| Crystal | Symmetry | System | Method | Remark | Result | measured |
|---|---|---|---|---|---|---|
| MgNb2O6 | P21/c | neutral O interstitial, 36-atom cell | DD-PBE0+SOC | - | theoretical widest gap near the Fermi level 4.438 eV; theoretical gap between filled and empty levels 4.438 eV | undoped MgNb2O6 (Pbcn): optical gap 4.2 eV (single crystal, 15 K, optical absorption edge) |
| rutile GeO<sub>2</sub> | P4<sub>2</sub>/mnm, #136 | point defect Se<sub>Ge</sub>, Se doping level: 6.25% | GW (G0W0@r2SCAN) | - | theoretical widest gap near the Fermi level 3.366 eV; theoretical gap between filled and empty levels 3.366 eV | undoped GeO2 (rutile, P42/mnm): band gap 4.68 eV |
| SnBr<sub>2</sub> | P6<sub>3</sub>/m, #176 | - | HSE06 | - | theoretical widest gap near the Fermi level 3.189 eV; theoretical gap between filled and empty levels 3.189 eV | SnBr2 (Pnma): band gap 3.4 eV (powder, 300 K, diffuse reflectance) |
| NbAlSr<sub>2</sub>O<sub>6</sub> | Fm-3m, #225 | - | AK13 | - | theoretical widest gap near the Fermi level 3.442 eV; theoretical gap between filled and empty levels 3.442 eV | - |
| Bi<sub>2</sub>Co<sub>2</sub>TaSc | Pmn2<sub>1</sub>, #31 | point defect Hf<sub>Sc</sub>, site fraction 1/4 | PBEsol | - | theoretical widest gap near the Fermi level 0.858 eV; theoretical gap between filled and empty levels 0.000 eV | - |
| α-cristobalite SiO<sub>2</sub> | - | - | HSE06 | - | theoretical widest gap near the Fermi level 7.463 eV; theoretical gap between filled and empty levels 7.463 eV | SiO2 (amorphous, fused silica): band gap 9.0 eV (298 K) |
| Zn<sub>2</sub>La<sub>2</sub>AsSbO<sub>2</sub> | P4mm, #99 | - | r2SCAN-L | - | theoretical widest gap near the Fermi level 0.386 eV; theoretical gap between filled and empty levels 0.386 eV | - |
| Hg<sub>2</sub>OCl | P-1, #2 | point defect S<sub>O</sub>, site fraction 1/8 | HSE06 | - | theoretical widest gap near the Fermi level 2.678 eV; theoretical gap between filled and empty levels 2.678 eV | - |
| AlLuMgO<sub>4</sub> | R3m, #160 | neutral point defect Mg<sub>Al</sub>, 28-atom simulation cell | r²SCAN | - | theoretical widest gap near the Fermi level 4.588 eV; theoretical gap between filled and empty levels 0.000 eV | - |
| K2Cr2O7 | C2/c | neutral O vacancy (site 4 of 4), 44-atom cell | DD-RSH-CAM | - | theoretical widest gap near the Fermi level 5.994 eV; theoretical gap between filled and empty levels 5.994 eV; net spin moment of the cell 2 μB; largest spin moment on one atom 1.725 μB | - |
| AsP | - | 2D sheet | HSEsol | - | theoretical widest gap near the Fermi level 2.451 eV; theoretical gap between filled and empty levels 2.451 eV | - |
| pyrite-type GeN<sub>2</sub> | Pa-3, #205 | point defect O<sub>N</sub>, site fraction 1/16 | HSE06 | - | theoretical widest gap near the Fermi level 2.082 eV; theoretical gap between filled and empty levels 2.082 eV; net spin moment of the cell 1 μB; largest spin moment on one atom 0.559 μB | - |
| BeSiP<sub>2</sub> | I-42d, #122 | point defect Mg<sub>Be</sub>, site fraction 1/16 | BEEF-vdW | - | theoretical widest gap near the Fermi level 1.413 eV; theoretical gap between filled and empty levels 1.413 eV | - |
| ScBiO3 | R-3 | - | HSE06 | - | theoretical widest gap near the Fermi level 3.370 eV; theoretical gap between filled and empty levels 3.370 eV | - |
| ordered ZrSnS<sub>1.5</sub>Se<sub>2.5</sub> | P3m1, #156 | - | HSE06 | - | theoretical widest gap near the Fermi level 1.000 eV; theoretical gap between filled and empty levels 1.000 eV | - |
| H<sub>2</sub>HgNCl | Pmma, #51 | - | PBEsol+D3(BJ) | - | theoretical widest gap near the Fermi level 2.508 eV; theoretical gap between filled and empty levels 2.508 eV | - |
| HfS<sub>2</sub> | - | point defect Nb<sub>Hf</sub> in a sheet, site fraction 1/16 | HISS | doubtful | theoretical widest gap near the Fermi level 1.536 eV; theoretical gap between filled and empty levels 1.536 eV | - |
| andalusite (Al<sub>2</sub>SiO<sub>5</sub>) | - | - | HISS | - | theoretical widest gap near the Fermi level 8.011 eV; theoretical gap between filled and empty levels 8.011 eV | band gap 9.2 eV (andalusite, 300 K, normal-incidence specular reflectance) |
| Y<sub>4</sub>Ba<sub>3</sub>O<sub>9</sub> | R3, #146 | - | PBE0 | - | theoretical widest gap near the Fermi level 5.578 eV; theoretical gap between filled and empty levels 5.578 eV | band gap 5.59 eV (powder, diffuse reflectance) |
| AlKS<sub>2</sub> | C2, #5 | point defect Pb<sub>Al</sub> (site 2 of 2), site fraction 1/8 | r²SCAN | - | theoretical widest gap near the Fermi level 2.792 eV; theoretical gap between filled and empty levels 0.486 eV | - |
| Zn<sub>6</sub>S<sub>5</sub>Se | C222, #21 | neutral point defect Zn<sub>i</sub>, 24-atom simulation cell | HSE06 | - | theoretical widest gap near the Fermi level 1.924 eV; theoretical gap between filled and empty levels 1.924 eV | - |
| PtN<sub>2</sub> | Pa-3, #205 | point defect Se<sub>Pt</sub>, site fraction 1/16 | HSE06 | - | theoretical widest gap near the Fermi level 1.591 eV; theoretical gap between filled and empty levels 1.591 eV | - |
| VInO<sub>4</sub>-I | - | point defect Au<sub>In</sub> (site 1 of 2), site fraction 1/4 | HSE06 | - | theoretical widest gap near the Fermi level 2.089 eV; theoretical gap between filled and empty levels 2.089 eV; net spin moment of the cell 2 μB; largest spin moment on one atom 0.984 μB | - |
| TiSi<sub>7</sub>C<sub>8</sub> | Cm, #8 | point defect P<sub>C</sub> (site 6 of 8), site fraction 1/16 | AM05 | doubtful: the moment doesn't fit the electron count, so bands are partly filled on this k-mesh | theoretical widest gap near the Fermi level 1.222 eV; theoretical gap between filled and empty levels 0.000 eV | - |